Simulation summary

compound & space group & case & theory & remark & result & experiment \\
\hline
orthorhombic GaAl$_2$As$_3$ & #44 & uniaxially strained by -2.4% along [100] & PBEsol & doubtful & electron effective mass m* 0.32 m_0 & - \\
ilmenite-type MgGeO3 & R-3 & at 1.5 GPa & PBE0@PBE & - & computed energy band gap 6.58 eV & MgGeO3 (Pbca) at ambient pressure: optical gap 5.68 eV (polycrystal, 295 K, diffuse reflectance) \\